Fe2Co3Ag3 (space group P4mm), +1.2% uniaxial strain along [100] | PBE | volume per atom 13.9 Å3/atom
Ti2Ag (space group I4/mmm), +2% biaxial strain in the (001) plane | r2SCAN | volume per atom 17.3 Å3/atom
TiN, +3% biaxial strain in the (110) plane | GFN1-xTB (tight binding) | volume per atom 9.5 Å3/atom [measured: unstrained TiN (Fm-3m): volume 9.51 Å³/atom (diffraction)]
ordered Hf0.25Ti0.75Si (space group Pmc2_1) | r2SCAN | volume per atom 15.4 Å3/atom